With r2SCAN, we obtain for rhombohedral KSc(CO3)2 [R-3] a B_0 of 52 GPa.
Calculations on monoclinic Ba2SiSe4 [P21/m] with r2SCAN+rVV10 yield a net spin moment of 0.0 Bohr magnetons per atom.
With the RPA on the volume (on PBEsol's orbitals), we obtain for MgTe [F-43m] a RPA atomic volume of 33.24 Å³ per atom. In experiments on MgTe (P63mc), the volume is 33.00 Å³/atom (diffraction).
With PBE, we obtain for Sn3Ir2Se3 [R-3] a net spin moment of 0.0 Bohr magnetons per atom.